LDA run on C8H7BrO2Ru (P-1), at 6 GPa finished: mean atomic volume = 8.8 Å³/atom [observed: C8H7BrO2Ru (P-1) at ambient pressure: volume = 12.71 Å³/atom (298 K, diffraction)]
WC run on KCrTeO6 (P312), at 5 GPa finished: calculated VBM–CBM gap = 0.26 eV